| Crystal | Symmetry | Method | Remark | Result | expt. |
|---|---|---|---|---|---|
| Pm-3m YZn(110) on P63mc GaN(11-20) | - | r2SCAN+rVV10 with HSE06 band edges | this method failed a lab check: a barrier's change between two metals on one substrate | electron injection barrier 1.14 eV; hole injection barrier 2.06 eV | - |
| hexagonal Co(0001) on rhombohedral AlF$_3$(0001), lattice match 2 | - | r2SCAN+rVV10 with HSE06 band edges | this method failed a lab check: a barrier's change between two metals on one substrate | electron injection barrier 3.59 eV; hole injection barrier 7.16 eV | - |
| Ta$_3$CN$_2$ | P-62m, No. 189 | r2SCAN+rVV10 | - | crystallographic density D$_x$ 14.79 g cm⁻³; E$_{hull}$ (compound itself excluded from the hull) 126 meV atom⁻¹; cohesive energy 8.12 eV per atom; total density of states (TDOS) at E$_F$ 0.48 per eV per atom | - |
| P42/mnm ZnF2(100) on Pnma CaSc2O4(001) | - | r2SCAN+rVV10 with HSE06 band edges | - | valence band lineup (ZnF$_2$ measured from CaSc$_2$O$_4$) -2.12 eV; conduction band lineup (ZnF$_2$ measured from CaSc$_2$O$_4$) -1.16 eV | - |
| BN | F-43m | HSE06+D3 | - | theoretical band gap E$_g$ 5.83 eV | band gap 6.36 eV (zinc blende, 8 K, luminescence excitation spectroscopy) |
| bcc Ta(110) on cubic BAs(110) | - | r2SCAN+rVV10 with HSE06 band edges | this method failed a lab check: a barrier's change between two metals on one substrate | electron injection barrier 0.979 eV; hole injection barrier 0.775 eV | - |
| rhombohedral Ga$_2$O$_3$(0001) with a trigonal HfS$_2$(0001) overlayer | - | r2SCAN+rVV10 | - | ideal work of separation (W$_{sep}$) 0.388 J/m2; smallest cross-interface atomic separation 2.72 Å; interfacial dipole -0.662 eV | - |
| P63/mmc Zr(0001) on Pm-3m ScPt3(100), fit 2 | - | r2SCAN+rVV10 | - | ideal work of separation (W$_{sep}$) 5.54 J/m2; smallest cross-interface atomic separation 2.64 Å; interfacial contact potential -0.955 eV | - |
| GaN/Al$_{0.8125}$In$_{0.1875}$N heterojunction, (0001) orientation, at the in-plane lattice constant of GaN | - | HSE06 with spin–orbit coupling | - | conduction band lineup (Al0.8125In0.1875N measured from GaN) 0.309 eV; theoretical energy gap of GaN 3.22 eV; theoretical energy gap of Al0.8125In0.1875N 3.67 eV | - |
| Pnma SrGd2O4(001) on Pm-3m SrTiO3(110) | - | r2SCAN+rVV10 with HSE06 band edges | 4f levels left out | valence band lineup (SrGd$_2$O$_4$ measured from SrTiO$_3$) 0.0788 eV; conduction band lineup (SrGd$_2$O$_4$ measured from SrTiO$_3$) 1.83 eV | - |
| Pnma CaTiO3(001) on F-43m CdTe(110) | - | r2SCAN+rVV10 | - | ideal work of separation (W$_{sep}$) 0.464 J/m2; smallest cross-interface atomic separation 2.21 Å | - |
| hexagonal AlN(10-10) with a cubic MgAu(110) overlayer | - | r2SCAN+rVV10 | - | smallest cross-interface atomic separation 2.14 Å; interfacial dipole -0.124 eV | - |
| vertical TiNBr/TeO$_2$ heterostructure of monolayers | - | r2SCAN+rVV10 with HSE06 band edges | - | conduction band lineup (TiNBr measured from TeO$_2$) -2.40 eV | - |
| Pnma MoO3(100) on R-3m KErTe2(10-14) | - | r2SCAN+rVV10 with HSE06 band edges | 4f levels left out | valence band lineup (MoO$_3$ measured from KErTe$_2$) -3.04 eV; conduction band lineup (MoO$_3$ measured from KErTe$_2$) -1.48 eV | - |
| P-3m1 SnS2(0001) on P63/mmc WS2(0001) | - | r2SCAN+rVV10 | - | ideal work of separation (W$_{sep}$) 0.267 J/m2; smallest cross-interface atomic separation 3.45 Å; interfacial dipole 0.0287 eV | - |
| In0.1875Ga0.8125As/In0.3125Al0.6875As on GaAs(001) | - | HSE06 with spin–orbit coupling | - | conduction band lineup (In$_{0.3125}$Al$_{0.6875}$As measured from In$_{0.1875}$Ga$_{0.8125}$As) 0.403 eV; valence band lineup (In$_{0.1875}$Ga$_{0.8125}$As measured from In$_{0.3125}$Al$_{0.6875}$As) 0.316 eV; theoretical energy gap of In$_{0.1875}$Ga$_{0.8125}$As 1.03 eV; theoretical energy gap of In$_{0.3125}$Al$_{0.6875}$As 1.75 eV | - |
| film of tetragonal MgF$_2$(101) on cubic Mg$_2$Sn(111) | - | r2SCAN+rVV10 with HSE06 band edges | - | valence band lineup (MgF$_2$ measured from Mg$_2$Sn) -7.96 eV; conduction band lineup (MgF$_2$ measured from Mg$_2$Sn) 1.63 eV | - |
| cubic BaS(100) with a cubic SrTiO$_3$(100) overlayer | - | r2SCAN+rVV10 | - | ideal work of separation (W$_{sep}$) 0.752 J/m2; smallest cross-interface atomic separation 2.48 Å; interfacial dipole 0.678 eV | - |
| AlB2-type YbSi$_2$(11-20) on InSe(0001) [P6$_3$/mmc] | - | r2SCAN+rVV10 with HSE06 band edges | this method failed a lab check: a barrier's change between two metals on one substrate | electron injection barrier -0.317 eV; hole injection barrier 1.44 eV | - |
| cubic Lu$_2$O$_3$(100) with an orthorhombic perovskite NaMgF$_3$(101) overlayer | - | r2SCAN+rVV10 | - | ideal work of separation (W$_{sep}$) 1.36 J/m2; smallest cross-interface atomic separation 2.00 Å; interfacial dipole 0.238 eV | - |
| Mg$_7$Zn$_8$In$_5$N$_5$S$_{15}$ (100) | Pmc2$_1$, No. 26 | r2SCAN | - | surface energy γ 0.50 J/m2 | - |
| NaMgZnAlS$_4$ | I-4, No. 82 | PBE0 | - | ΔE$_f$ -1.30 eV per atom | - |
| TaSi$_2$ contact on ZnSe(001) | - | r2SCAN with HSE06 band edges | this method failed a lab check: a barrier's change between two contacts on one III–V crystal; this method failed a lab check: a barrier's change between two nitrides or other such compounds on Si or Ge | electron injection barrier 1.11 eV; hole injection barrier 1.18 eV | - |
| Mo(110) deposited on La$_2$SiO$_5$(100) | - | r2SCAN+rVV10 | - | separation between the metal and substrate slabs 2.03 Å | - |
| Ba$_3$Cd$_2$As$_2$F$_4$ | I4/mmm, No. 139 | HSE06 | - | theoretical direct band gap 1.77 eV; theoretical electronic band gap E$_g$ with SOC included 1.66 eV | - |
| F-43m BeTe(110) on F-43m BP(110) | - | r2SCAN+rVV10 with HSE06 band edges | - | valence band lineup (BeTe measured from BP) -0.308 eV; conduction band lineup (BeTe measured from BP) 0.126 eV | - |
| Hf$_2$B$_2$C | R-3m, No. 166 | r2SCAN | - | incompressibility 247 GPa | - |
| hexagonal VB$_2$(10-11) on cubic Li$_3$Sb(111) | - | r2SCAN+rVV10 with HSE06 band edges | this method failed a lab check: a barrier's change between two metals on one substrate | electron injection barrier 0.813 eV; hole injection barrier 0.216 eV | - |
| monoclinic Pd$_5$B$_2$(201) with a hexagonal Sr(10-10) overlayer, lattice match 3 | - | r2SCAN+rVV10 | - | ideal work of separation (W$_{sep}$) 2.45 J/m2; smallest cross-interface atomic separation 2.81 Å; interfacial contact potential -2.02 eV | - |
| Be$_2$SiC$_2$ | P4$_2$/nmc, No. 137 | r2SCAN+rVV10 | - | incompressibility 201 GPa | - |
| monoclinic ScTaO$_4$(010) with an A-type Nd$_2$O$_3$(01-11) overlayer | - | r2SCAN+rVV10 | - | ideal work of separation (W$_{sep}$) 1.42 J/m2; smallest cross-interface atomic separation 2.01 Å; interfacial dipole -0.292 eV | - |
| Sc(0001) deposited on YF$_3$(001) | - | r2SCAN+rVV10 with HSE06 band edges | - | electron injection barrier 2.68 eV | - |